{"formula": "SrRuO3", "sg": "I4/mcm", "case": "-2.4% biaxial strain in the (100) plane", "xc": "DFT (PBE)", "volume [Å³ per atom]": 12.1, "measured": "unstrained SrRuO3 (Pnma): volume 12.08 Å³/atom (diffraction)"}
{"formula": "monoclinic Ge₂SiN₄", "sg": "#6", "case": "+2% strain applied along the [010] axis", "xc": "DFT-LDA", "volume [Å³ per atom]": 11.6}
{"formula": "β-copper(I) bromide", "sg": "#186", "xc": "CHGNet 0.3.0+D3(BJ) (machine-learned potential)", "volume [Å³ per atom]": 21.9, "measured": "volume 23.77 Å³/atom (diffraction)"}
{"formula": "rhombohedral HgCd₄S₃Se₂", "sg": "#160", "xc": "MACE-MPA-0 (machine-learned potential)", "volume [Å³ per atom]": 28.0}